Simulation summary

Task: estimate the r2SCAN result for tetragonal Mo4Hf3 (I4/mmm, #139).
Answer: mean density of states in a window of roughly ±0.2 eV centred on E_F 1.259 states/eV per atom

Q: What does LDA give for orthorhombic ZrLuSi2 (Amm2, #38) (lattice fixed to that of YLuSi2)?
A: The mean density of states in a window of roughly ±0.2 eV centred on E_F is 0.500 states/eV per atom and the mean Fermi velocity ⟨v_F⟩ is 3.583 10⁵ m/s.

Q: What does LDA give for tetragonal AgHfGe2 (P4/nmm, #129)?
A: The mean density of states in a window of roughly ±0.2 eV centred on E_F is 0.385 states/eV per atom.

Task: estimate the MS-B86bl result for tetragonal Al2Cu (I4/mmm, #139).
Answer: mean density of states in a window of roughly ±0.2 eV centred on E_F 0.345 states/eV per atom and mean Fermi velocity ⟨v_F⟩ 11.59 10⁵ m/s

Task: estimate the vdW-DF-C09 result for rhombohedral Ag3KS2 (R-3m, #166).
Answer: mean density of states in a window of roughly ±0.2 eV centred on E_F 0.129 states/eV per atom

Task: estimate the HSE06 result for tetragonal Pt2UP2 (P4/nmm, #129).
Answer: mean density of states in a window of roughly ±0.2 eV centred on E_F 0.380 states/eV per atom, spin polarization P close to the Fermi level 38.07 % and maximum local spin moment 2.150 Bohr magnetons

Task: estimate the HSE12s result for Hf4TiMo (Amm2) (at 8 GPa).
Answer: mean density of states in a window of roughly ±0.2 eV centred on E_F 0.779 states/eV per atom

Task: estimate the LDA result for CoPd (Pmma) (-3% biaxial strain in the (001) plane).
Answer: mean density of states in a window of roughly ±0.2 eV centred on E_F 1.015 states/eV per atom, mean Fermi velocity ⟨v_F⟩ 2.869 10⁵ m/s, spin polarization P close to the Fermi level -71.62 %, maximum local spin moment 1.808 Bohr magnetons, E_strain 28.95 meV/atom and mean biaxial stress (tension positive) -13.21 GPa
In the lab, unstrained Co0.5Pd0.5 (alloy, Fm-3m) shows an ordered moment of 1.97 μB (for Co, magnetic diffuse neutron scattering).

Task: estimate the r2SCAN-L result for tetragonal V3Ta5 (P4/mmm, #123).
Answer: mean density of states in a window of roughly ±0.2 eV centred on E_F 1.651 states/eV per atom

Q: What does r2SCAN give for rhombohedral Ni2Ir3Pd2 (R3m, #160) (lattice fixed to that of Pd2Co3Ni2)?
A: The mean density of states in a window of roughly ±0.2 eV centred on E_F is 1.078 states/eV per atom.

Q: What does LDA give for tetragonal ordered Ta2.5Nb0.5Si2 (P4/m, #83)?
A: The mean density of states in a window of roughly ±0.2 eV centred on E_F is 0.607 states/eV per atom.

Q: What does AM05 give for rock-salt NbC (Fm-3m, #225)?
A: The mean density of states in a window of roughly ±0.2 eV centred on E_F is 0.356 states/eV per atom, the mean Fermi velocity ⟨v_F⟩ is 8.279 10⁵ m/s, the arithmetic mean of the Voigt and Reuss shear moduli is 217.2 GPa, the VRH-averaged elastic modulus E is 531.4 GPa, the C11 is 721.8 GPa and the C12 is 118.7 GPa.
Measurements on it find a shear modulus of 182 GPa, a Young's modulus of 580 GPa, a C11 of 620 GPa (rock salt, single crystal) and a C12 of 200 GPa (rock salt, single crystal).

Task: estimate the r2SCAN result for orthorhombic IrRu5Nb2 (Pmmm, #47).
Answer: mean density of states in a window of roughly ±0.2 eV centred on E_F 1.010 states/eV per atom

Q: What does WC give for tetragonal Pb2Ag6Ca (P4/mmm, #123) (remark: doubtful: the k-mesh, or the interpolation on it, may be too coarse)?
A: The mean density of states in a window of roughly ±0.2 eV centred on E_F is 0.357 states/eV per atom.

Q: What does r2SCAN give for Ti4RuPt (P4/mmm)?
A: The mean density of states in a window of roughly ±0.2 eV centred on E_F is 0.595 states/eV per atom.

Task: estimate the SCAN+rVV10 result for PdPt3In4 (Im-3m).
Answer: mean density of states in a window of roughly ±0.2 eV centred on E_F 0.316 states/eV per atom

Q: What does TASK give for hexagonal Pt2Si3 (P63/mmc, #194) (4 GPa)?
A: The mean density of states in a window of roughly ±0.2 eV centred on E_F is 0.211 states/eV per atom.

Task: estimate the MVS result for orthorhombic PtFeMnTi (Pmmm, #47) (remark: doubtful).
Answer: mean density of states in a window of roughly ±0.2 eV centred on E_F 0.535 states/eV per atom, mean Fermi velocity ⟨v_F⟩ 2.942 10⁵ m/s, spin polarization P close to the Fermi level -78.60 % and maximum local spin moment 3.437 Bohr magnetons

Q: What does PBEsol give for orthorhombic Pd4Co2FeMn (Pmm2, #25) (lattice fixed to that of MnFeCo2Ni4)?
A: The mean density of states in a window of roughly ±0.2 eV centred on E_F is 0.837 states/eV per atom, the spin polarization P close to the Fermi level is 12.43 % and the maximum local spin moment is 3.076 Bohr magnetons.

Q: What does r2SCAN give for CsCl-type CdCa?
A: The mean density of states in a window of roughly ±0.2 eV centred on E_F is 0.599 states/eV per atom, the mean Fermi velocity ⟨v_F⟩ is 7.874 10⁵ m/s and the structural energy difference relative to the Pnma form is -43.11 meV/atom.

Q: What does PBEsol give for cubic Ni8N (Fm-3m, #225)?
A: The mean density of states in a window of roughly ±0.2 eV centred on E_F is 1.393 states/eV per atom, the spin polarization P close to the Fermi level is -41.16 %, the arithmetic mean of the Voigt and Reuss shear moduli is 74.17 GPa, the VRH-averaged elastic modulus E is 200.7 GPa, the C11 is 304.0 GPa and the C12 is 188.8 GPa.

Q: What does HSE06 give for orthorhombic Ni2La3Ge2 (Immm, #71)?
A: The mean density of states in a window of roughly ±0.2 eV centred on E_F is 0.506 states/eV per atom.

Q: What does AM05 give for trigonal Ni3Ca2 (P-3m1, #164)?
A: The mean density of states in a window of roughly ±0.2 eV centred on E_F is 0.860 states/eV per atom.

Task: estimate the vdW-DF-cx result for tetragonal RuNiSrGe2 (I-4m2, #119).
Answer: mean density of states in a window of roughly ±0.2 eV centred on E_F 0.378 states/eV per atom